Experiment gives CsGaS2 (C2/c) a = 7.432, b = 12.22, c = 5.911 Å (powder, X-ray diffraction, on the paper's own axes). DFT (PBE) predicts that CsGaS$_2$-mC16 ((001) in-plane biaxial strain of +2.4%) has a lattice constant a of 7.918 Å, a lattice constant b of 12.69 Å, a lattice constant c of 5.998 Å, a density of 3.227 g/cm³, a mean distance to the nearest neighbour of 2.673 Å and a shortest distance from Ga to its first shell of neighbours of 2.325 Å.
DFT (PBE) gives Bi1 Li2 O6 Sb1 in P4/m (at p = 3 GPa) a lattice constant a of 5.490 Å, a lattice constant c of 4.031 Å, a density of 6.022 g/cm³, a mean distance to the nearest neighbour of 2.077 Å, a shortest distance from Li to its first shell of neighbours of 2.382 Å and a longest distance from Li to its first shell of neighbours of 2.382 Å.
In experiments on NiPS3 (C2/m), a = 5.812 Å (on the paper's own axes). PBE+D3(BJ) predicts that NiPS$_3$ (nickel phosphorus trisulfide) in C2/m ((001) in-plane biaxial strain of -1%) has a lattice constant a of 5.691 Å, a lattice constant b of 9.861 Å, a lattice constant c of 6.466 Å, a density of 3.555 g/cm³, a mean distance to the nearest neighbour of 2.105 Å and a shortest distance from Ni to its first shell of neighbours of 2.394 Å.
DFT (PBEsol) predicts that YSc2In2N5 in Imm2 (+0.8% biaxial strain in the (001) plane) has a lattice constant a of 3.305 Å, a lattice constant b of 4.685 Å, a lattice constant c of 16.13 Å, a density of 6.362 g/cm³, a mean distance to the nearest neighbour of 2.274 Å and a shortest distance from In to its first shell of neighbours of 2.298 Å.
DFT (PBE) gives As3 Co1 Tm1 Zn2 in Pnma a lattice constant a of 11.89 Å, a lattice constant b of 3.836 Å and a lattice constant c of 11.32 Å.
DFT (PBEsol) gives Ag1 Al1 Co1 Cu1 in I-4m2 ((001) in-plane biaxial strain of -1%) a lattice constant a of 3.623 Å, a lattice constant c of 7.886 Å, a density of 8.258 g/cm³, a mean distance to the nearest neighbour of 2.562 Å, a shortest distance from Ag to its first shell of neighbours of 2.562 Å and a longest distance from Ag to its first shell of neighbours of 2.677 Å.
DFT (PBE) predicts that ordered La$_2$Hf$_{0.5}$Ti$_{1.5}$O$_7$ in R-3m has a lattice constant a of 7.470 Å, a lattice constant c of 18.30 Å, a density of 6.207 g/cm³, a mean distance to the nearest neighbour of 2.085 Å, a shortest distance from O to its first shell of neighbours of 2.002 Å and a longest distance from O to its first shell of neighbours of 2.289 Å.
PBE+U gives SrLa2CoO5 in I4/mcm a lattice constant a of 6.852 Å and a lattice constant c of 11.59 Å.
DFT (PBE) predicts that InCu3O2 in Pmma has a lattice constant a of 7.040 Å, a lattice constant b of 5.880 Å, a lattice constant c of 4.691 Å, a density of 5.772 g/cm³ and a mean distance to the nearest neighbour of 1.955 Å.
PBE+U predicts that Co1 Na2 O8 Re2 in P-1 has a lattice constant a of 4.988 Å, a lattice constant b of 6.171 Å and a lattice constant c of 6.637 Å.
DFT (PBE) gives ordered Hf$_{0.5}$Ti$_{0.5}$Si$_2$ in Amm2 (-0.5% uniaxial deformation along [001]) a lattice constant a of 3.624 Å, a lattice constant b of 3.623 Å, a lattice constant c of 14.09 Å, a density of 6.081 g/cm³, a mean distance to the nearest neighbour of 2.543 Å and a shortest distance from Hf to its first shell of neighbours of 2.685 Å.
Experimentally, Sr3SnO (Pm-3m) has a = 5.138 Å (cubic antiperovskite, X-ray diffraction) and a density of 4.78 g/cm³ (perovskite type). DFT (PBE) predicts that antiperovskite Sr$_3$SnO in Pm-3m has a lattice constant a of 5.179 Å, a density of 4.752 g/cm³, a mean distance to the nearest neighbour of 2.804 Å, a shortest distance from Sr to its first shell of neighbours of 2.590 Å and a longest distance from Sr to its first shell of neighbours of 2.590 Å.
DFT (r2SCAN) gives ordered In$_{0.25}$Ga$_{0.25}$Al$_{0.5}$N in P-6m2 (at p = 2 GPa) a lattice constant a of 3.445 Å, a lattice constant c of 8.906 Å, a density of 5.342 g/cm³, a mean distance to the nearest neighbour of 1.989 Å, a shortest distance from In to its first shell of neighbours of 1.989 Å and a longest distance from In to its first shell of neighbours of 1.989 Å.
Experiment gives SrTiO3 (Pm-3m) a density of 5.12 g/cm³ (293 K). DFT (PBEsol) gives SrTiO$_3$ (strontium titanate) in P4mm a lattice constant a of 3.894 Å, a lattice constant c of 3.905 Å, a density of 5.146 g/cm³, a mean distance to the nearest neighbour of 2.080 Å, a shortest distance from Ti to its first shell of neighbours of 1.894 Å and a longest distance from Ti to its first shell of neighbours of 2.011 Å.
DFT (PBE) gives Ga1 Li1 Mg6 O8 in P4/mmm a lattice constant a of 4.233 Å, a lattice constant c of 8.490 Å, a density of 3.826 g/cm³ and a mean distance to the nearest neighbour of 2.042 Å.
DFT (PBEsol) gives ordered AlP$_{0.25}$As$_{0.5}$Sb$_{0.25}$ in Pm a lattice constant a of 6.656 Å, a lattice constant b of 4.052 Å, a lattice constant c of 7.028 Å, a density of 3.596 g/cm³, a mean distance to the nearest neighbour of 2.442 Å and a β of the conventional cell of 90.03 °.
DFT-LDA gives SrCuOS in Pm a lattice constant a of 6.377 Å, a lattice constant b of 3.370 Å, a lattice constant c of 6.407 Å, a density of 4.952 g/cm³, a mean distance to the nearest neighbour of 2.104 Å and a β of the conventional cell of 104.0 °.
DFT (PBEsol) predicts that Cu1 In1 Sn1 in Amm2 has a lattice constant a of 2.940 Å, a lattice constant b of 3.349 Å, a lattice constant c of 12.33 Å, a density of 8.125 g/cm³ and a mean distance to the nearest neighbour of 2.818 Å.
DFT (PBEsol) gives N2 Ta1 Ti1 in P4/mmm ((001) in-plane biaxial strain of +3%) a lattice constant a of 3.139 Å, a lattice constant c of 4.247 Å, a density of 10.19 g/cm³, a mean distance to the nearest neighbour of 2.124 Å, a shortest distance from Ta to its first shell of neighbours of 2.124 Å and a longest distance from Ta to its first shell of neighbours of 2.219 Å.
Measurements on KF (Fm-3m) at ambient pressure find a = 5.34 Å (298 K, x-ray diffraction). Measurements on KF (cubic, Fm-3m) at ambient pressure find a density of 2.48 g/cm³ (298 K). DFT (r2SCAN) predicts that rock salt potassium fluoride (at p = 8 GPa) has a lattice constant a of 5.054 Å, a density of 2.989 g/cm³, a mean distance to the nearest neighbour of 2.527 Å, a shortest distance from F to its first shell of neighbours of 2.527 Å, a longest distance from F to its first shell of neighbours of 2.527 Å and a change in volume of -14.07 %.
DFT (r2SCAN) gives Ti2VTa2C5 in R-3m (-0.75% biaxial strain in the (0001) plane) a lattice constant a of 3.059 Å, a lattice constant c of 37.72 Å, a density of 9.264 g/cm³, a mean distance to the nearest neighbour of 2.160 Å, a shortest distance from C to its first shell of neighbours of 2.117 Å and a longest distance from C to its first shell of neighbours of 2.201 Å.
Experimentally, unstrained TiO2 (anatase, I41/amd) has a = 3.784, c = 9.515 Å and a density of 3.895 g/cm³ (X-ray). DFT (PBEsol) gives anatase (titanium dioxide) ((001) in-plane biaxial strain of -1.5%) a lattice constant a of 3.717 Å, a lattice constant c of 9.799 Å, a density of 3.919 g/cm³, a mean distance to the nearest neighbour of 1.911 Å, a shortest distance from O to its first shell of neighbours of 1.911 Å and a longest distance from O to its first shell of neighbours of 2.003 Å.
DFT (PBE) gives a 2D sheet of S4 Sn1 Zr1 a lattice constant a of 3.680 Å, a lattice constant b of 6.483 Å, a mean distance to the nearest neighbour of 2.572 Å and a height between the outermost atoms of 2.929 Å.
PBE+D3(BJ) predicts that Mo1 Re1 S8 W2 in P3m1 (+2.4% uniaxial deformation along [11-20]) has a lattice constant a of 3.159 Å, a lattice constant c of 23.93 Å, a density of 7.181 g/cm³, a mean distance to the nearest neighbour of 2.395 Å, a shortest distance from W to its first shell of neighbours of 2.401 Å and a longest distance from W to its first shell of neighbours of 2.420 Å.